Formula & Space group & System & measured & Method & Remark & Result \\
\hline
orthorhombic WTaN2 & Pmm2 & +1.5% biaxial strain in the (001) plane & - & MACE-MPA-0 (machine-learned potential) & - & energy relative to the unstrained cell 9.723 meV/atom; mean in-plane stress, positive in tension 9.802 GPa \\
Bi2Sb2S3Se3 & R3m & +1.5% uniaxial strain along [1-100], other dimensions held & - & PBE+D3(BJ) & - & electron effective mass 0.19 m_e \\
tetragonal manganese(II) chloride (MnCl2) & P42/nmc & on the lattice of ZnCl2 & - & SevenNet-0+D3(BJ) (machine-learned potential) & - & elastic constant C44 6.55 GPa; Poisson's ratio (Hill average) 0.418 \\
orthorhombic Ge2CSe6 & C222 & - & - & LDA & - & volume 30 Å³/atom \\
tetragonal PtCoLaSi2 & I-4m2 & - & - & GGA-PBE & doubtful: it includes the strain energy of another functional's geometry & formation energy -0.9 eV/atom \\
L12 Ag3Mg & - & +1% biaxial strain in the (001) plane & - & GGA-PBEsol & - & lowest optical phonon at the zone centre (negative if imaginary) 103.2 cm⁻¹ \\
tetragonal V2LuLaO8 & I-4m2 & - & - & GGA-PBE & - & formation energy -3.0 eV/atom \\
rutile nickel fluoride & - & - & formation enthalpy = -656.8 kJ/mol (at 298 K, by fluorine bomb calorimetry) & GGA-PBEsol & not the ground state & formation energy -1.6 eV/atom \\
trigonal Co4CdMgO6 & P3m1 & - & - & GGA-PBE & - & density 5.126 g/cm³; mean distance to the nearest neighbour 1.985 Å; lattice constant a 3.293 Å; lattice constant c 16.16 Å; mean distance from the Co site to its 4 nearest neighbours 1.986 Å \\
monoclinic Mo4S4SeTe3 & Cm & - & - & GLLB-SC & doubtful: the gap is so narrow that the bands may be inverted & hole mass (harmonic mean over directions) 2.208 m_e \\
ilmenite-type magnesium metastannate & R-3 & - & - & rigid-ion Morse (force field) & - & elastic constant C44 53.96 GPa \\
monoclinic aluminum tantalate (AlTaO4) & C2/m & - & - & GGA-PBE & - & shortest distance from O to its first shell of neighbours 1.822 Å; longest distance from O to its first shell of neighbours 2.173 Å \\
half-Heusler PtScSb & - & - & - & r²SCAN & - & volume 21 Å³/atom \\
monoclinic VTaO5 & P21/m & - & VTaO5 (Pnma): volume = 16.19 Å³/atom (diffraction) & SevenNet-l3i5 (machine-learned potential) & - & volume 13 Å³/atom \\
rhombohedral AlGaSc2N4 & R3m & - & - & LDA & - & calculated band gap 0.6 eV \\
tetragonal In2Mn3Re3C2 & P-4m2 & -1.5% biaxial strain in the (001) plane & - & GGA-PBEsol & not the ground state & magnetic moment 0.6 μB/atom \\
wurtzite zinc oxide & - & - & C33 = 210.6 GPa (bulk), C44 = 42 GPa (wurtzite) & PBE+D4 & - & elastic constant C33 202.4 GPa; elastic constant C44 35.10 GPa \\
NbW3S3Se5 & Pm & - & - & PBE+D3(BJ) & - & lattice constant a 5.661 Å; lattice constant b 3.270 Å; lattice constant c 12.47 Å; density 8.169 g/cm³; mean distance to the nearest neighbour 2.464 Å; β of the conventional cell 90.55 ° \\
trigonal ordered Si0.5Ge0.5 & P3m1 & +1.5% biaxial strain in the (0001) plane, other dimensions held & Si0.5Ge0.5 (diamond-type random alloy, Fd-3m): highest zone-centre phonon = 490 cm⁻¹ (film, 300 K, Raman scattering) & GFN1-xTB (tight binding) & without LO-TO splitting & highest zone-center phonon 369 cm-1 \\
Ag3Au2InSn2 & Pm & -2.4% uniaxial strain along [001] & - & GGA-PBEsol & - & density of states within about 0.2 eV of the Fermi level 0.303 states/eV per atom; energy relative to the unstrained cell 0.748 meV/atom; uniaxial stress, positive in tension -0.566 GPa \\
trigonal ordered GaP0.5As0.5 & P3m1 & - & - & GFN1-xTB (tight binding) & without LO-TO splitting & highest zone-center phonon 301 cm-1 \\
TaNbO5 & C2/m & +2% uniaxial strain along [010] & - & GGA-PBE & - & longest distance from Nb to its first shell of neighbours 2.236 Å; mean transverse strain -0.136 % \\
orthorhombic chromium tantalate (CrTaO4) & Pmn21 & - & - & HSEsol & - & largest spin moment on one atom 2.368 μB \\
InGaAsSb & R3m & +1% uniaxial strain along [0001] & - & PET-OMat-S (machine-learned potential) & - & energy relative to the unstrained cell 0.746 meV/atom; uniaxial stress, positive in tension 0.780 GPa \\
Li5Ni3As4O16 & Pm & - & - & PBE+U & - & magnetic moment 0.2 μB/atom \\
rhombohedral FeAuC2O6 & R-3 & - & - & WC & not the ground state & largest spin moment on one atom 3.876 μB \\
orthorhombic NbPb2ScO6 & Amm2 & -2% biaxial strain in the (001) plane & - & MACE-MPA-0 (machine-learned potential) & - & volume 14 Å³/atom \\
tetragonal Ti2MoHfO8 & P422 & - & - & GGA-PBE & - & formation energy -2.7 eV/atom \\
orthorhombic Ga4Na9 & Cmcm & -4.5% biaxial strain in the (001) plane & - & GGA-PBEsol & doubtful & energy relative to the unstrained cell 16.17 meV/atom \\
VWO5 & I4mm & - & - & PET-MAD-S 1.6 (machine-learned potential) & - & lowest optical phonon at the zone centre (negative if imaginary) -205.5 cm⁻¹ \\
Cs2Au2Br3Cl3 & Fmm2 & - & - & r2SCAN+D3(BJ) & doubtful: it includes the strain energy of another functional's geometry & formation energy -1.2 eV/atom \\
tetragonal Sn2PbBaO6 & P4/mmm & +1.6% biaxial strain in the (001) plane & - & HSE06@PBE & - & calculated band gap 2.1 eV \\